First-principles data

orthorhombic MnBSbO [Pmc21]; PBEsol; formation energy: -0.49 eV atom⁻¹
tetragonal CaCo2Sn7 [I4/mmm]; r2SCAN+rVV10; density of electronic states g(E) within roughly 0.2 eV on either side of the Fermi level: 0.378 states/eV per atom
triclinic C10H7N3 [P-1]; rVV10 (remark: doubtful); conduction-band effective mass: 3.64 m_e
orthorhombic BrI [Cmcm]; HSE06+D3; calculated VBM–CBM gap: 2.23 eV
stannite Cu2HgGeS4 [I-42m], -1% uniaxial strain along [100]; PET-MAD-S 1.6 (machine-learned potential); V/N: 19.9 Å³/atom [measured: unstrained Cu2HgGeS4 (I-42m): volume = 19.84 Å³/atom (diffraction)]
trigonal ZnS [P3m1], +2% biaxial strain in the (10-10) plane; PBEsol; hole effective mass (harmonic mean over directions): 0.395 m_e; ΔE vs. the undeformed cell: 5.937 meV/atom; average in-plane stress (σ_xx + σ_yy)/2 (tensile > 0): 2.671 GPa [measured: unstrained ZnS (phase not stated): hole mass = 0.58 m_e]
monoclinic C2Cl6Zn [P21/c], at 2 GPa; r2SCAN+rVV10; conduction-band effective mass: 1.42 m_e
K2AgMnBr6 [C2/m], no spin; r2SCAN; a-axis lattice constant: 12.62 Å; b: 7.295 Å; c-axis lattice parameter: 7.556 Å; crystal density: 4.233 g/cm3; mean nearest-neighbor separation: 2.660 Å
AgCu2Sb4 [R-3m]; PET-OMat-S (machine-learned potential); V/N: 23.0 Å³/atom
Ta5Mo2 [R-3m]; PBEsol; density of electronic states g(E) within roughly 0.2 eV on either side of the Fermi level: 0.964 states/eV per atom
orthorhombic NiTe2 [Cmcm]; LDA; density of electronic states g(E) within roughly 0.2 eV on either side of the Fermi level: 0.549 states/eV per atom
trigonal Tl2Se [P-3m1], on the lattice of In2Se; optPBE-vdW; density of electronic states g(E) within roughly 0.2 eV on either side of the Fermi level: 0.092 states/eV per atom